PBEsol run on FePt2 (P-62m), (10-10) surface, 12.7 Å film finished: surface energy = 2.07 J/m²
PBEsol run on cubic Mg4AlTaO8 (#216), W-for-Ta substitution, 1 of 4 replaced finished: net spin moment of the cell = 1 μB, largest spin moment on one atom = 0.448 μB
HISS run on Sn7Ge2Si7 (P2) finished: density of states within about 0.4 eV of the Fermi level = 0.006 states/eV per atom
optB88-vdW run on orthorhombic TiMo2TaSi4 (#25), vanadium-for-Mo substitution (next to 2 Mo, 6 Si and 4 Ta), 1 of 8 replaced (remark: doubtful: it includes the strain energy of another functional's geometry) finished: substitution energy = -0.24 eV
HSE06 run on orthorhombic Ca2SiTe2Se2 (#65) finished: computed band gap = 0.00 eV
PET-OMat-S (machine-learned potential) run on orthorhombic Ni4CuRhAl8 (#65) finished: formation energy = -0.17 eV per atom
OFR2 run on tetragonal Ta2Cr (#139), Sb-for-Cr substitution, 1 of 9 replaced finished: density of states within about 0.4 eV of the Fermi level = 0.894 states/eV per atom
rev-vdW-DF2 run on monoclinic WMoS3Te (#6), 2D sheet, 1-layer slab finished: formation energy = -0.70 eV per atom
HSE06 run on B8 AlAs, B-for-Al substitution, 1 of 18 replaced (remark: doubtful: it includes the strain energy of another functional's geometry) finished: substitution energy = 2.64 eV
PBEsol+DMFT run on cubic FeGa4 (#229), neutral antisite Fe on the Ga sublattice, periodic cell with 25 atoms finished: largest lasting moment of a d shell in the paramagnet = 2.052 μB, largest instantaneous moment of a d shell = 2.361 μB
vdW-DF-cx run on monoclinic Sr3CaHf4O12 (#6), Lu-for-Hf substitution (site 2 of 2), 1 of 8 replaced (remark: doubtful: it includes the strain energy of another functional's geometry) finished: substitution energy = 3.14 eV
HSE06 run on orthorhombic Pb5Se4Te (#71) finished: computed band gap = 0.77 eV
r2SCAN run on cubic In2Ge2O7 (#227), Re-for-Ge substitution, 1 of 8 replaced finished: lattice constant a = 9.789 Å, mean distance from the doped site to its 6 nearest neighbours = 1.989 Å, change in volume per atom = 1.580 %
PET-OMat-S (machine-learned potential) run on PtNi2Cu5 (Pbam), Ag substituting for Pt, 1 in 4 finished: substitution energy = 0.82 eV
vdW-DF3-opt1 run on tetragonal In2PbF4 (#139), 2D sheet, 4-layer slab finished: ionization energy = 4.91 eV
HLE17 run on orthorhombic Ga5PSb4 (#44), (100) face, 8.5 Å thick finished: computed band gap = 1.15 eV
optPBE-vdW run on hexagonal SrCu3Si2 (#194), (10-10) face, 10.4 Å thick finished: work function = 4.17 eV
r2SCAN run on tetragonal WPdNi6 (#123), In-for-Pd substitution, 1 of 4 replaced finished: density of states within about 0.4 eV of the Fermi level = 0.850 states/eV per atom
r²SCAN+SOC run on tetragonal BaAg2Al2 (#129), (100) face, 9.2 Å thick finished: work function = 3.32 eV
HSE06+D3(BJ) run on monoclinic HfNbSe2Te2 (#8) (remark: doubtful: the average over energy may be far from the value at the Fermi level itself, and can even change the other way) finished: density of states within about 0.4 eV of the Fermi level = 0.406 states/eV per atom
AM05 run on In6GaBi2, (001) film, about 8 Å thick (on the ordered crystal's own axes) finished: density of states within about 0.2 eV of the Fermi level = 0.448 states/eV per atom
HSE03 run on 2H delafossite AgAlO2 finished: computed widest gap near the Fermi level = 2.647 eV, computed gap between filled and empty levels = 2.647 eV; vs expt.: AgAlO2 (Pna21): band gap 2.95 eV (powder)
HISS run on hexagonal Mg3La3Ir2Au (#189), (10-10) face, 19.6 Å thick (remark: doubtful: it includes the strain energy of another functional's geometry) finished: surface energy = 0.90 J/m²
LDA run on NiAs-type TiSe, (11-20) face, 10.1 Å thick finished: density of states within about 0.2 eV of the Fermi level = 0.898 states/eV per atom